Crystal; Symmetry; Case; Functional; Remark; Theoretical bandgap energy [eV]; expt.
orthorhombic Pt₃Ta₂; Immm, #71; -; LDA; -; 0.00; -
CoCu; Pm-3m; -; HSEsol; -; 0.00; -
Kr; P63/mmc; -; SCAN0; -; 9.78; Kr (solid): band gap 11.6 eV (direct)
orthorhombic WSe₂F₂; Cmcm, #63; -; HSE06; -; 1.41; -
cubic GaLa; Pm3̄m, #221; -; HSEsol; -; 0.00; -
Cu2GeSe3; Cmc21; -; HSE06; -; 0.93; Cu2GeSe3 (monoclinic): band gap 0.78 eV
tetragonal PbSr₂O₄; I4/mmm, #139; -; HSE06; -; 2.55; PbSr2O4 (orthorhombic Pbam): band gap 1.75 eV (powder, 300 K, UV-Vis diffuse reflectance)
TiCoGeSi; Pmn21; -; PBEsol; -; 0.00; -
orthorhombic GaAgPd₄; Cmmm, #65; -; HSE06; -; 0.00; -
TiZr8; P6/mmm; -; r2SCAN; -; 0.00; -
rhombohedral Pb₇S₅Se₂; R3̄m, #166; -; HSE06; -; 0.85; -
orthorhombic GaFe₈Ge₂; Immm, #71; -; r2SCAN; -; 0.00; -
tetragonal ZnMg₂Se₂Te; I4̄m2, #119; [100], [001] shear strain component = +2.25%; GW (G₀W₀@r2SCAN); -; 3.17; -
monoclinic Ag₂GeS₃; Cc, #9; -; HSE06; -; 1.37; Ag2GeS3 (Cmc21): band gap 2.04 eV (powder, UV-vis diffuse reflectance)
Ce3Ni2B2N3; I4/mmm; +1% biaxial strain in the (001) plane, other dimensions held; HSE06; -; 0.00; -
VO2; I41/amd; -; HSE06; doubtful; 1.71; VO2 (monoclinic M1, P21/c): band gap 0.6 eV